Crystal, Space group, System, Method, Result, experiment
V₄Mo₃, R3̄m, "neutral missing vanadium atom (Va_V) (site 2 of 2), V-rich limit, 28-atom supercell", r²SCAN, defect formation enthalpy ΔHf 3.6 eV, -
Sn2OF2, C2/m, -, r2SCAN+rVV10, a 9.216 angstrom; unit-cell edge length b 7.875 angstrom; lattice parameter c 5.013 angstrom, "a = 9.296, b = 8.076, c = 5.074 Å (diffraction structure determination, on the paper's own axes)"
HfTeH₂, R3m, -, r²SCAN, a 3.582 angstrom; lattice parameter c 14.93 angstrom, -
In₂GeTe₆, C2/c, "(100)-oriented surface, d_slab = 12.4 Å", N12-SX, IP 4.8 eV, -